Cs3PS3 in R3m | SevenNet-l3i5 (machine-learned potential) | formation energy from the elements: -0.9 eV atom⁻¹
C3H12GaN in R3m | HSE06+D3 | cell volume per atom: 9 Å3/atom; vs lab value: volume = 9.78 Å³/atom (150 K, diffraction)